Computed values

| crystal | space group | case | experiment | theory | result |
|---|---|---|---|---|---|
| SrCoGa4 | Pmma, No. 51 | compare: mixture | - | RPBE | RPBE equilibrium volume 19.70 Å3/atom; RPBE enthalpy of formation ΔHf at 0 K -0.339 eV atom⁻¹ |
| NaTa3N5 | Cmcm | compare: mixture | volume 11.69 Å³/atom (diffraction) | RPBE | RPBE equilibrium volume 12.19 Å3/atom; RPBE enthalpy of formation ΔHf at 0 K -0.793 eV atom⁻¹ |
| Hf5NiSn3 | P6_3/mcm, No. 193 | compare: mixture | - | RPBE | RPBE equilibrium volume 21.11 Å3/atom; RPBE enthalpy of formation ΔHf at 0 K -0.375 eV atom⁻¹ |
| Ba3Ga3N5 | C2/c, No. 15 | compare: mixture | volume 17.38 Å³/atom (293 K, diffraction) | RPBE | RPBE equilibrium volume 18.38 Å3/atom; RPBE enthalpy of formation ΔHf at 0 K -0.357 eV atom⁻¹ |
| Zr8SnSi7 | P-1, No. 2 | compare: mixture | - | RPBE | RPBE equilibrium volume 18.76 Å3/atom; RPBE enthalpy of formation ΔHf at 0 K -0.817 eV atom⁻¹ |
| NbNi6Te2 | I4mm, No. 107 | compare: mixture | - | RPBE | RPBE equilibrium volume 15.64 Å3/atom; RPBE enthalpy of formation ΔHf at 0 K -0.183 eV atom⁻¹ |
| ZrMoN | P4/nmm, No. 129 | compare: mixture | - | RPBE | RPBE equilibrium volume 13.76 Å3/atom; RPBE enthalpy of formation ΔHf at 0 K -1.012 eV atom⁻¹ |
| YNiSi | Pnma, No. 62 | compare: structure | - | RPBE | RPBE equilibrium volume 17.58 Å3/atom; RPBE enthalpy of formation ΔHf at 0 K -0.800 eV atom⁻¹ |
| V5Ge3 | I4/mcm, No. 140 | compare: elements | formation enthalpy -331.8 kJ/mol (tetragonal, 298 K); V5Ge3 (P63/mcm): volume 14.23 Å³/atom (diffraction) | RPBE | RPBE equilibrium volume 14.18 Å3/atom; RPBE enthalpy of formation ΔHf at 0 K -0.348 eV atom⁻¹; highest RPBE on-site magnetic moment 0.00 μB |
| BaIn2Sb4 | Pnma, No. 62 | compare: mixture | - | RPBE | RPBE equilibrium volume 35.48 Å3/atom; RPBE enthalpy of formation ΔHf at 0 K -0.373 eV atom⁻¹ |
| Sc8CN3 | R-3m | compare: mixture | - | RPBE | RPBE equilibrium volume 16.84 Å3/atom; RPBE enthalpy of formation ΔHf at 0 K -0.980 eV atom⁻¹ |
| LaCoSb2 | P4/nmm, No. 129 | compare: mixture | - | RPBE | RPBE equilibrium volume 25.31 Å3/atom; RPBE enthalpy of formation ΔHf at 0 K -0.646 eV atom⁻¹; highest RPBE on-site magnetic moment 1.06 μB |